| Compound | Space group | System | Method | Remark | Result | experiment |
|---|---|---|---|---|---|---|
| 2H-WS2 | P63/mmc | Si substituting for W, 1 in 8 | PBEsol | doubtful: it includes the strain energy of another functional's geometry | substitutional energy 3.92 eV | - |
| CrAl12 | Im-3 | (001) surface, 7.5 Å film | LDA | doubtful: it includes the strain energy of another functional's geometry | surface energy γ 1.44 J m-2 | - |
| HfSSe | P21/m | nanosheet, N = 2 layers | rev-vdW-DF2 | - | IP 5.89 eV | - |
| Sb6Se2Te7 | P1 | Bi substituting for Sb (site 6 of 6), 1-in-12 replacement | MS0 | - | calculated highest occupied to lowest unoccupied eigenvalue gap 0.093 eV | - |
| monoclinic WO3 | P21/c | - | TPSS | doubtful: it includes the strain energy of another functional's geometry | ΔEf -2.06 eV atom⁻¹ | formation enthalpy = -842.9 kJ/mol, or -2.184 eV/atom |
| Cr2SbTe6(11-20) surface | P-31m | 3.5 Å thick | PBEsol | not the ground state | magnetic moment per atom 0.78 μB/atom | - |
| AuFeSb4(010) surface | P21/c | 12.8 Å thick | r2SCAN | doubtful | electron work function 4.27 eV | - |
| C2N3Nb3V2 | P3m1 | neutral vanadium on the Nb site (site 3 of 3), 40-atom supercell, elemental reference states | r2SCAN+SOC | doubtful: it includes the strain energy of another functional's geometry | formation energy E_f 0.21 eV | - |
| Ba2BiKO | P4/mmm | neutral K-site vacancy, 40-atom supercell, elemental reference states | HSE06 | doubtful: it includes the strain energy of another functional's geometry | formation energy E_f 1.73 eV | - |
| CuNiSc(100) surface | Cmcm | 5.9 Å thick | PBEsol | - | surface energy γ 1.80 J m-2 | - |
| Au3PdZr2 | P4mm | - | r2SCAN | - | DOS within ~0.4 eV of EF 0.381 states/eV per atom | - |
| AlO4W | C2/m | P substituting for O (site 1 of 3), doped with 4.17% phosphorus | HSE06 | - | calculated highest occupied to lowest unoccupied eigenvalue gap 1.553 eV; net spin magnetic moment per cell 1 μB; highest spin moment of any atom 0.370 μB | - |
| MoTa2Ti(010) surface | Immm | 9.2 Å thick | r2SCAN+SOC | - | DOS within ~0.2 eV of EF 1.008 states/eV per atom | - |
| hexagonal InGaO3 | P63/mmc | Ca substituting for In, 1 in 6 | r2SCAN | - | substitutional energy -0.70 eV | - |
| Hf5Sn3 | P63/mcm | neutral B interstitial, hafnium-rich, 32 atoms/cell | r2SCAN | - | formation energy E_f -2.25 eV | - |
| GaAlCl4 | P21/c | (001) surface, 14.1 Å film | HSE06 | - | calculated energy band gap 5.32 eV | - |
| Cu3Zr4 | I4/mmm | - | EAM (force field) | - | mean atomic volume 18.3 Å^3/atom | - |
| Zr3O | R-3c | (10-10) surface, 4.8 Å film | PBEsol | - | electron work function 3.23 eV | - |
| AuCuGe2Sr(100) surface | I-4m2 | 8.7 Å thick | HSEsol | doubtful: it includes the strain energy of another functional's geometry | surface energy γ 1.03 J m-2 | - |
| Nb3Pd(010) surface | Cmmm | 6.6 Å thick | r2SCAN | - | mean nearest-neighbor separation 2.760 Å; film thickness (nucleus to nucleus) 4.467 Å; shortest interatomic contact 2.719 Å | - |
| ClCsF2(010) surface | Pnnm | 7.6 Å thick | HSE06 | - | calculated Eg^dir 6.064 eV | - |
| Nb4WMo5 | P4/mmm | neutral Mo vacancy (site 1 of 3), 40-atom cell, from the pure elements | PBEsol | - | formation energy E_f 3.10 eV | - |
| Ag2GeMgSe4(100) surface | I-4 | 11.9 Å thick | PET-OMat-S (machine-learned potential) | - | surface energy γ 0.38 J m-2 | - |
| CuLaNiSi2 | P4/nmm | - | PET-OMat-S (machine-learned potential) | - | ΔEf -0.69 eV atom⁻¹ | - |
| HfPd | Cmcm | Pt substituting for Pd, 1-in-12 replacement | LDA | - | DOS within ~0.4 eV of EF 0.701 states/eV per atom | - |
| AuIr2La3Mg3 | P-62m | - | PET-OMAD-S (machine-learned potential) | without LO-TO splitting | maximum zone-center phonon frequency (no LO-TO splitting) 283 1/cm | - |
| PtS6V2 | C2/m | - | LDA | doubtful: it includes the strain energy of another functional's geometry | ΔEf -0.84 eV atom⁻¹ | - |
| Al4ScY3(110) surface | P4/mmm | 9.9 Å thick | HSEsol | - | calculated energy band gap 0.00 eV | - |
| LaOAt | - | S substituting for O in a sheet, 1 in 8 | PBEsol | - | CBM depth below vacuum 3.04 eV | - |
| Fe2Pt9Sc | P4/mmm | Co substituting for Pt (site 4 of 4), doped with 11.1% cobalt | r2SCAN | not the ground state | DOS within ~0.4 eV of EF 0.548 states/eV per atom; spin polarization near the Fermi level -10.26 %; net spin magnetic moment per cell 11.37 μB; highest spin moment of any atom 3.621 μB | - |
| Ge3Si4Sn5 | P3m1 | - | MACE-MPA-0 (machine-learned potential) | - | elastic stiffness constant C44 22.84 GPa; νH 0.317; Vickers hardness HV from an empirical formula 3.493 GPa | - |
| K2MgSnTe4 | I-42m | neutral K-site vacancy, 32-atom simulation cell | r2SCAN | doubtful | net spin magnetic moment per cell 0.171 μB; highest spin moment of any atom 0.007 μB | - |